{"formula": "SiSe2", "sg": "I-42d", "measured": "SiSe2 (bulk chain structure of edge-sharing tetrahedra, Ibam): highest zone-centre phonon = 515 cm⁻¹ (Raman)", "xc": "PBE", "remark": "without LO-TO splitting", "highest zone-center phonon [cm-1]": 429}
{"formula": "HfTi4N5", "sg": "R-3m", "xc": "PBE", "remark": "without LO-TO splitting", "highest zone-center phonon [cm-1]": 576}
{"formula": "Cd2SSe", "sg": "P63mc", "case": "on the lattice of Hg2SSe", "xc": "PBEsol", "remark": "without LO-TO splitting", "highest zone-center phonon [cm-1]": 277}
{"formula": "Ag5AuSn2", "sg": "Pmm2", "xc": "PBE", "remark": "without LO-TO splitting", "highest zone-center phonon [cm-1]": 143}
{"formula": "MgZnSe2", "sg": "P3m1", "xc": "MACE-MPA-0 (machine-learned potential)", "remark": "without LO-TO splitting", "highest zone-center phonon [cm-1]": 300}
{"formula": "tetragonal WSi2", "sg": "I4/mmm", "measured": "WSi2 (I4/mmm): highest zone-centre phonon = 450 cm⁻¹ (film, Raman scattering)", "xc": "PBEsol", "remark": "without LO-TO splitting", "highest zone-center phonon [cm-1]": 445}
{"formula": "YAlO3", "sg": "R-3c", "case": "on the lattice of LaAlO3", "xc": "PBEsol", "remark": "without LO-TO splitting", "highest zone-center phonon [cm-1]": 683}
{"formula": "GaNbO4", "sg": "I-4m2", "xc": "PBEsol", "remark": "without LO-TO splitting", "highest zone-center phonon [cm-1]": 665}
{"formula": "Tl3SbS3", "sg": "R3m", "case": "+2.25% uniaxial strain along [11-20], other dimensions held", "measured": "unstrained Tl3SbS3 (R3m): highest zone-centre phonon = 326 cm⁻¹ (powder, 77 K, infrared absorption)", "xc": "r²SCAN", "remark": "without LO-TO splitting", "highest zone-center phonon [cm-1]": 323}
{"formula": "InGa3As3Sb", "sg": "Amm2", "case": "+3% shear strain between [010] and [100]", "xc": "PBEsol", "remark": "without LO-TO splitting", "highest zone-center phonon [cm-1]": 253}
{"formula": "ScTaCl8", "sg": "P2", "xc": "PET-OMat-S+D3(BJ) (machine-learned potential)", "remark": "without LO-TO splitting", "highest zone-center phonon [cm-1]": 408}
{"formula": "ScLuO3", "sg": "P3m1", "case": "at 10 GPa", "xc": "PBEsol", "remark": "without LO-TO splitting", "highest zone-center phonon [cm-1]": 584}
{"formula": "In2PAs", "sg": "P-4m2", "xc": "PBE", "remark": "without LO-TO splitting", "highest zone-center phonon [cm-1]": 280}
{"formula": "ScInN2", "sg": "R-3m", "xc": "PBEsol", "remark": "without LO-TO splitting", "highest zone-center phonon [cm-1]": 580}
{"formula": "Ca3Cu3SbPAs", "sg": "P-6", "xc": "MACE-MPA-0 (machine-learned potential)", "remark": "without LO-TO splitting", "highest zone-center phonon [cm-1]": 254}
{"formula": "Sc2Se3", "sg": "R-3m", "xc": "LDA", "remark": "without LO-TO splitting", "highest zone-center phonon [cm-1]": 299}
{"formula": "rock-salt InAs", "sg": "Fm-3m", "case": "-0.8% biaxial strain in the (111) plane", "measured": "unstrained InAs (F-43m): highest zone-centre phonon = 216.3 cm⁻¹ (Raman line scan)", "xc": "GFN1-xTB (tight binding)", "remark": "without LO-TO splitting", "highest zone-center phonon [cm-1]": 210}
{"formula": "NaCl-type InSb", "case": "+1.5% biaxial strain in the (001) plane", "measured": "unstrained InSb (F-43m): highest zone-centre phonon = 179.5 cm⁻¹ (300 K, THz-TDS and far-FTIR reflectivity)", "xc": "LDA", "remark": "without LO-TO splitting", "highest zone-center phonon [cm-1]": 122}
{"formula": "hcp Rh", "case": "at 3 GPa", "xc": "MEAM (force field)", "remark": "without LO-TO splitting", "highest zone-center phonon [cm-1]": 326}
{"formula": "InGa2P3", "sg": "Cc", "xc": "PET-OMAD-S (machine-learned potential)", "remark": "without LO-TO splitting", "highest zone-center phonon [cm-1]": 365}
{"formula": "Hg2STe", "sg": "P-4m2", "case": "on the lattice of Cd2STe", "xc": "PBEsol", "remark": "without LO-TO splitting", "highest zone-center phonon [cm-1]": 226}
{"formula": "HfZr3O8", "sg": "I-42m", "case": "at 12 GPa", "xc": "PBEsol", "remark": "without LO-TO splitting", "highest zone-center phonon [cm-1]": 714}
{"formula": "WS2", "case": "sheet, +3% biaxial strain in its plane", "xc": "Stillinger-Weber (force field)", "remark": "without LO-TO splitting", "highest zone-center phonon [cm-1]": 487}
{"formula": "Cu3Au-type TiZn3", "xc": "PBEsol", "remark": "without LO-TO splitting", "highest zone-center phonon [cm-1]": 264}
{"formula": "Sn3Ge5Se7Te", "sg": "Pm", "xc": "LDA", "remark": "without LO-TO splitting", "highest zone-center phonon [cm-1]": 211}
{"formula": "WVO4", "sg": "Cmmm", "xc": "MACE-MPA-0 (machine-learned potential)", "remark": "doubtful: it relaxed to a cell whose proportions differ from the given one's by over 8%; without LO-TO splitting", "highest zone-center phonon [cm-1]": 786}
{"formula": "WNi", "sg": "R-3m", "xc": "EAM (force field)", "remark": "without LO-TO splitting", "highest zone-center phonon [cm-1]": 243}
{"formula": "TeSiO4", "sg": "Cmmm", "xc": "SevenNet-0 (machine-learned potential)", "remark": "without LO-TO splitting", "highest zone-center phonon [cm-1]": 734}
{"formula": "ZrN", "sg": "P63/mmc", "case": "-3% uniaxial strain along [1-100], other dimensions held", "xc": "PBE", "remark": "without LO-TO splitting", "highest zone-center phonon [cm-1]": 635}
{"formula": "Ta3VB4", "sg": "Pm", "xc": "PET-OMat-S (machine-learned potential)", "remark": "without LO-TO splitting", "highest zone-center phonon [cm-1]": 662}
{"formula": "SrZnO2", "sg": "P4/mmm", "xc": "rigid-ion Morse (force field)", "remark": "without LO-TO splitting", "highest zone-center phonon [cm-1]": 583}
{"formula": "Cu2AlGaO4", "sg": "P-3m1", "xc": "PBEsol", "remark": "without LO-TO splitting", "highest zone-center phonon [cm-1]": 775}